Simulation summary

formula; space group; case; theory; remark; result; measured
orthorhombic Ag3Sn; Pmm2; -; r²SCAN; doubtful; "electron-phonon coupling constant λ 0.454; electronic mean free path at T = 300 K 12.05 nm"; -
PdIn; R-3m; -; vdW-DF3-opt2; -; "density of states within about 0.2 eV of the Fermi energy 0.405 states/eV per atom; mean Fermi velocity ⟨vF⟩ 8.082 10⁵ m/s; relative total energy (P213 phase taken as zero) 133.2 meV atom⁻¹"; -
cubic LuIrCoIn; F-43m; -; HSE06; -; formation energy from the elements -0.37 eV/atom; -
Ti2Pt2GeSi; R3m; -1.5% uniaxial strain along [0001]; r²SCAN; -; average strain perpendicular to the loading direction 0.415 %; -
RbCdAsF6; P312; -; r²SCAN+D3(BJ)-ATM; doubtful; electron band mass 3.31 m₀; -
hexagonal LiO; P63/mmc; (0001) plane strained biaxially by +1.6%; LDA; -; calculated lowest direct band-gap energy E_dir 2.101 eV; unstrained LiO (P63/mmc): optical gap 3.0 eV (powder, 295 K, UV/Vis diffuse reflectance)
monoclinic FeGe3Se2Te2; Cm; -; PBEsol; not the ground state; "density of states within about 0.2 eV of the Fermi energy 0.750 states/eV per atom; spin polarisation of the electronic states near the Fermi level -64.07 %; largest on-site spin moment 2.993 μ_B"; -
cubic BaSrTlTaO6; F-43m; -; r²SCAN+D3(BJ)-ATM; -; mean atomic volume 14.6 Å3/atom; -
Be2SnGeP4; I-4; -1.5% biaxial strain in the (001) plane; r²SCAN; without LO-TO splitting; top zone-centre optical mode 611 cm^-1; -
Sr3CaO4; Pm-3m; +0.5% uniaxial strain along [001]; HSE06; -; mean atomic volume 16.5 Å3/atom; -
hexagonal Mg4SnC2Sb; P-6m2; -; r²SCAN; -; formation energy from the elements 0.29 eV/atom; -
triclinic Ta8MnMo; P-1; pressure: 7.5 GPa; rev-vdW-DF2; -; density of states within about 0.2 eV of the Fermi energy 0.879 states/eV per atom; -
monoclinic La3Fe6Si2Ge; C2/m; -; PBEsol; doubtful: it relaxed to a cell whose proportions differ from the given one's by over 8%; bulk elastic modulus 109 GPa; -
hexagonal Li6AsSb; P-6m2; -; r²SCAN+SOC; -; formation energy from the elements -0.76 eV/atom; -
trigonal Cd3HgS2Te2; P3m1; uniaxial ε_[0001] = +2%, ε⊥ = 0; r²SCAN; without LO-TO splitting; top zone-centre optical mode 266 cm^-1; -
cubic CsKGeCl6; F-43m; -; HSE06; -; calculated lowest direct band-gap energy E_dir 3.618 eV; -
triclinic Si5Ge3; P1; -; r²SCAN; -; mean atomic volume 19.3 Å3/atom; -
ZrGaAl; P4/nmm; -; r²SCAN; -; room-temperature resistivity 26.1 μΩ cm; -
γ′-Ni3Ga; -; -; LDA; -; "density of states within about 0.2 eV of the Fermi energy 0.983 states/eV per atom; mean Fermi velocity ⟨vF⟩ 2.279 10⁵ m/s; spin polarisation of the electronic states near the Fermi level -39.85 %; largest on-site spin moment 0.240 μ_B"; -
trigonal NiCu2; P-3m1; uniaxial strain ε = +0.75% along [11-20]; r²SCAN; -; average strain perpendicular to the loading direction -0.228 %; -
Ag; Fm-3m; +3% biaxial strain in the (111) plane, other dimensions held; r²SCAN; -; "ab-plane electron-phonon resistivity at 300 K 2.443 μΩ cm; phonon resistivity ρph parallel to c at T = 300 K 2.300 μΩ cm; electron-phonon coupling constant λ 0.185; electronic mean free path at T = 300 K 37.85 nm"; "unstrained Ag (Fm-3m): resistivity 1.62 μΩ cm (bulk), electron–phonon coupling constant 0.1 (empirical, from tunnelling, Tc and specific heat); unstrained Ag (fcc, Fm-3m): resistivity 1.61 μΩ cm (298 K)"
orthorhombic SrPdRuGe2; F222; -; r²SCAN; -; density of states within about 0.4 eV of the Fermi energy 0.370 states/eV per atom; -
AlIn3P2AsSb; P1; +1% uniaxial strain along [010]; r²SCAN; -; calculated bandgap 0.87 eV; -
orthorhombic Al2NP; Pmc21; -; PBEsol; -; electron band mass 0.24 m₀; -
VCrNi8; P4/m; +1.2% biaxial strain in the (001) plane; r²SCAN; -; lowest optical-branch frequency at the BZ center (negative for an imaginary mode) 154.4 cm^-1; -
LiSi2As3; Imm2; -; SevenNet-l3i5 (machine-learned potential); -; mean atomic volume 22.1 Å3/atom; -
tetragonal Mg4ZnTe5; I-4m2; -; PET-OMat-S (machine-learned potential); -; "isotropic shear modulus μ (Hill approximation) 13.15 GPa; VRH-averaged elastic modulus E 35.12 GPa; elastic stiffness coefficient c11 57.04 GPa; elastic stiffness coefficient c12 20.09 GPa; elastic stiffness coefficient c13 29.74 GPa; elastic stiffness coefficient c33 47.06 GPa"; -
KNbO3; Amm2; -1.6% biaxial strain in the (010) plane; MS-B86bl; -; "elastic strain energy 6.686 meV atom⁻¹; mean in-plane stress σ∥ (positive = tensile) -4.749 GPa"; -
cubic BAs; F-43m; -; HLE16; -; "average high-frequency dielectric constant 9.108; polarization-averaged long-wavelength refractive index 3.018; signed birefringence (nε − nω) 0.000"; refractive index 3.29 (at 657 nm, Fabry-Perot interference)
orthorhombic Co9CuPd2; Immm; -; r²SCAN; -; "crystallographic density Dx 9.532 g/cm^3; average nearest-neighbor distance ⟨dNN⟩ 2.508 Å; a 3.612 Å; lattice parameter b 7.141 Å; length of lattice vector c 10.90 Å; avg. distance from Pd to its 12 NNs 2.567 Å"; -
hexagonal V2CIn; P63/mmc; -; PBEsol; -; formation energy from the elements -0.44 eV/atom; -
orthorhombic Zr2Ni2Sn; Cmmm; -; HSE06; -; density of states within about 0.2 eV of the Fermi energy 0.444 states/eV per atom; -